Computed values

HSE03 predicts that monoclinic Ag-Pd compound Ag5Pd3 (space group P2/m) has a computed bandgap of 0.00 eV.
PBE0-1/3 gives monoclinic C28H10F8Se4 (space group P2_1/c) a computed bandgap of 3.16 eV.
vdW-DF3-opt2 predicts that rhombohedral Ti-V-Mo compound Ti2VMo2 (space group R-3m) (6 GPa) has a computed bandgap of 0.00 eV.
HSE06 predicts that orthorhombic ZnSnAsP (space group I2_12_12_1) (+3.6% [100] uniaxial strain, lateral dimensions fixed) has a computed bandgap of 0.92 eV.
WC gives cubic Na3TeF (space group Pm-3m) ((001) in-plane biaxial strain of +1.5%, no out-of-plane cell relaxation) a computed bandgap of 1.98 eV.
OFR2 gives orthorhombic AgSbS2 (space group Pnma) ((010) in-plane biaxial strain of +1%, no out-of-plane cell relaxation) a computed bandgap of 1.21 eV. Measurements on unstrained AgSbS2 (phase not stated) find a band gap of 1.73 eV.
rVV10 gives triclinic C14H16N2O6 (space group P-1) (8 GPa) (remark: doubtful: the cell isn't fully relaxed) a computed bandgap of 1.40 eV.
HSE06+D3(BJ) predicts that rhombohedral SnSSe (space group R3m) (in the WSSe lattice) has a computed bandgap of 0.00 eV. In the lab, SnSSe (alloy, P-3m1) shows a band gap of 1.59 eV (nanostructure, diffuse reflectance).
LDA gives monoclinic strontium uranium copper sulfide (Sr2UCu2S5) (space group C2/m) ([001] axis strained uniaxially by +2%) a computed bandgap of 0.00 eV.
RS-DDH gives CoCl3 (space group C2/m) a computed bandgap of 3.07 eV.
HSE06 gives TaRhAu (space group I4mm) a computed bandgap of 0.00 eV.
rVV10 gives orthorhombic titanium boride (TiB) (space group Pnma) (ε_biax = -1.2% in the (010) plane) a computed bandgap of 0.00 eV. In experiments on unstrained TiB (Pnma), the band gap is 0 eV (a metal, no gap).